DFT results

BaSrPdAg (F-43m) by HSE06 -> elastic constant C44 9.97 GPa, Voigt-Reuss-Hill Poisson ratio ν_VRH 0.316, polycrystalline P-wave velocity 2.783 km/s, polycrystalline transverse sound velocity 1.445 km/s, Debye temperature from elastic constants 154.3 K
TaNbMo2C2 (P3m1) by r2SCAN -> product of resistivity and electron mean free path along the c direction 10.51 10⁻¹⁶ Ω m²
ScNb2B6 (P6/mmm) by HSE06 -> elastic constant C33 466.6 GPa, elastic constant C44 265.6 GPa, Voigt-Reuss-Hill Poisson ratio ν_VRH 0.155, polycrystalline P-wave velocity 10.12 km/s, polycrystalline transverse sound velocity 6.469 km/s, Debye temperature from elastic constants 1009 K
GaAl2BN4 (R3m) by PET-OMat-S (machine-learned potential) -> average volume per atom 9.8 Å3/atom
wurtzite CdO by r2SCAN (remark: without LO-TO splitting) -> highest optical phonon frequency at Γ 437 cm⁻¹ [experiment: CdO (rocksalt, Fm-3m): highest zone-centre phonon = 262 cm⁻¹ (infrared measurements)]
Ge2Sn4SiC (Amm2) by PBEsol -> polycrystalline transverse sound velocity 2.177 km/s, Debye temperature from elastic constants 248.6 K
InCdSb (P6_3mc) by HSE06 -> average volume per atom 28.0 Å3/atom
Si2S3O (C2) by HSE06 -> average volume per atom 20.9 Å3/atom
Rb2AcYS4 (P2/m), on the lattice of Rb2AcYSe4 by r2SCAN -> average distance from each atom to its closest neighbor 3.062 angstrom, average S-site bond length (6 nearest neighbors) 3.264 angstrom
LaCu3B (Pm-3m) by PBEsol -> lowest Γ-point phonon frequency excluding acoustic modes (imaginary reported as negative) -122.5 cm⁻¹
Pd2Te (P6_3/mmc) by r2SCAN -> density of electronic states g(E) within roughly 0.2 eV on either side of the Fermi level 0.593 states/eV per atom, directionally averaged bare plasma frequency 6.125 eV, basal-plane Drude plasma energy ħω_p 5.936 eV, intraband plasma energy for polarisation parallel to the c axis 6.487 eV, (ρλ)_avg over directions 9.500 10⁻¹⁶ Ω m², ρλ perpendicular to the c-axis 10.32 10⁻¹⁶ Ω m²
SrGeF6 (Fm-3m) by WC -> E_f -3.07 eV per atom
KAg2Cu3P2 (R-3m) by PET-OMAD-S (machine-learned potential) -> bulk modulus K 30 GPa
MoIn2SbO8 (Cmmm) by HSE06 (remark: not the ground state) -> direction-averaged hole mass mh (harmonic mean) 0.995 m0, largest local magnetic moment (spin contribution) 0.599 μB
In2Ga2AsP3 (R3m), 1 GPa by SOGGA (remark: without LO-TO splitting) -> highest optical phonon frequency at Γ 473 cm⁻¹
B1 TaC, uniaxial [111] strain of +3%, laterally clamped by PET-MAD-S 1.6 (machine-learned potential) -> E_strain 11.41 meV atom⁻¹, uniaxial stress σ (positive in tension) 11.11 GPa